Calculated properties

Within DFT-PBE, a freestanding sheet of MgSnI5Br (remark: doubtful) is found to have an ionization potential of 6.44 eV.
Within r²SCAN+D3(BJ), a substitutional silicon impurity at the phosphorus site (Si(P)) (site 2 of 3) in Al4P3Sb [P1] (sublattice concentration 1/12) (remark: doubtful: it includes the strain energy of another functional's geometry) is found to have a substitutional energy of 2.44 eV.
Within optB88-vdW, a neutral Li vacancy in wurtzite LiBr [P63mc] (36-atom cell) is found to have a total spin magnetic moment of the cell of 0.998 μ_B and a largest local spin magnetic moment μ_spin of 0.136 μ_B.
Within DFT-PBE, Co3Au (111) [Pm-3m] (d_slab = 8.4 Å) is found to have a largest local spin magnetic moment μ_spin of 1.880 μ_B.
AlGa3P4 [P-42m] (ε_biaxial = +2.4%, strain plane (001)) was studied in DFT-PBEsol, where its unit-cell parameter a equals 5.576 Å and its c-axis lattice parameter equals 5.318 Å.
Within MACE-MPA-0+D3(BJ) (machine-learned potential), Bi3SbSeTe5 [Cm] is found to have a formation enthalpy of -0.24 eV atom⁻¹.
NaAgCo2O4 [P-1] was studied in DFT-HSE06, where its calculated bandgap equals 3.36 eV.
Within PET-OMat-S (machine-learned potential), a neutral gallium-on-indium antisite (Ga(In)) (site 1 of 2) in In4AlGaP4As2 [P2] (relative to the pure elements, supercell of 24 atoms) is found to have a ΔEf of -0.24 eV.
A neutral gold-on-gallium antisite (Au(Ga)) in Au2InGa2 [P63/mmc] (relative to the pure elements, supercell of 30 atoms) was studied in DFT-PBE, where its ΔEf equals 0.55 eV.
A substitutional palladium impurity at the copper site (Pd(Cu)) (16-fold site) in LuCu5 [F-43m] (sublattice concentration 1/20) was studied in DFT-PBEsol, where its density of states within about 0.4 eV of the Fermi energy equals 0.493 states/eV per atom.
Within DFT-PBEsol, a neutral Cu vacancy (site 2 of 2) in Cu2ZnSnS4 [I-4] (32-atom cell) is found to have a mean outward NN displacement Δr around the defect of -0.074 Å and a maximum host-atom displacement of 0.082 Å.
monoclinic hafnium dioxide (001) (d_slab = 10.5 Å) was studied in DFT-PBEsol (remark: doubtful: a label or description may not fit the structure that was computed), where its E_vac − E_CBM equals 2.96 eV. In the lab, HfO2 (phase not stated) shows an electron affinity of 2.5 eV.
A substitutional carbon impurity at the nitrogen site (C(N)) in MoN (molybdenum mononitride) [P63/mmc] (sublattice concentration 1/16) was studied in DFT-r2SCAN, where its density of states within about 0.4 eV of the Fermi energy equals 0.367 states/eV per atom.
Within DFT-r2SCAN, a neutral O vacancy (4-fold site) in YNiO3 [Pnma] (40-atom cell) (remark: doubtful: the moment doesn't fit the electron count, so bands are partly filled on this k-mesh) is found to have a total spin magnetic moment of the cell of 8.134 μ_B and a largest local spin magnetic moment μ_spin of 1.203 μ_B.
The (100) surface of ZrCuSi2 [P4/nmm] (7.3 Å film) was studied in AM05, where its work function φ equals 4.10 eV.
A (111)-oriented surface of cuprite (dicopper oxide) (d_slab = 7.3 Å) was studied in DFT-PBEsol, where its ionization potential equals 4.91 eV. Experimentally, it has an ionisation energy of 5.78 eV ((111) face, 90 K, 6 eV laser photoemission).